CdHg3MgTe5 (R3m); DFT-HSE06; theoretical smallest direct gap 0.528 eV
chalcopyrite magnesium silicon arsenide; PBEsol+D3(BJ); theoretical smallest direct gap 0.951 eV; vs measured: band gap = 1.83 eV
orthorhombic perovskite cadmium titanate (Pnma), +0.8% axial strain in the [001] direction; DFT-r2SCAN; theoretical smallest direct gap 2.608 eV; vs measured: unstrained CdTiO3 (Pnma): band gap = 2.8 eV (powder, diffuse reflectance)
C<sub>7</sub>H<sub>8</sub>O<sub>2</sub>Te (P-1), +1.5% axial strain in the [010] direction; r2SCAN+rVV10; theoretical smallest direct gap 2.217 eV